Crystal & Space group & Theory & Atomic volume [A^3/atom] & observed \\
\hline
OsSe2 & Pa-3 & revPBE & 18.3 & volume 17.52 Å³/atom (diffraction) \\